With HSE06 hybrid DFT, we obtain for AgTiGe<sub>2</sub> in P4/nmm, no. 129 (lattice fixed to that of HfAgGe<sub>2</sub>) a C33 of 112.5 GPa, a C44 of 45.24 GPa, an isotropic Poisson ratio (VRH) of 0.266, a v<sub>L</sub> (polycrystal) of 4.423 km s⁻¹, a v<sub>t</sub> (polycrystal) of 2.496 km s⁻¹ and a Debye characteristic temperature from elastic data of 316.6 K. In the lab, unstrained TiO2 (P42/mnm) shows a C44 of 123.8 GPa (single crystal, 300 K) and a longitudinal speed of sound of 9.26 km/s (Voigt-Reuss-Hill average of measured elastic constants). In the lab, unstrained TiO2 (rutile, P42/mnm) shows a C33 of 484 GPa (single crystal, 298 K, adiabatic), a Poisson's ratio of 0.277 (single crystal, 298 K, Hill average from single-crystal constants, ultrasonic pulse), a transverse speed of sound of 5.15 km/s (polycrystal) and a Debye temperature of 760 K. Calculations on TiO<sub>2</sub> in P4<sub>2</sub>/mnm, no. 136 (lattice fixed to that of SnO<sub>2</sub>) with r2SCAN meta-GGA yield a C33 of 266.6 GPa, a C44 of 93.73 GPa, an isotropic Poisson ratio (VRH) of 0.182, a v<sub>L</sub> (polycrystal) of 7.736 km s⁻¹, a v<sub>t</sub> (polycrystal) of 4.824 km s⁻¹ and a Debye characteristic temperature from elastic data of 688.5 K.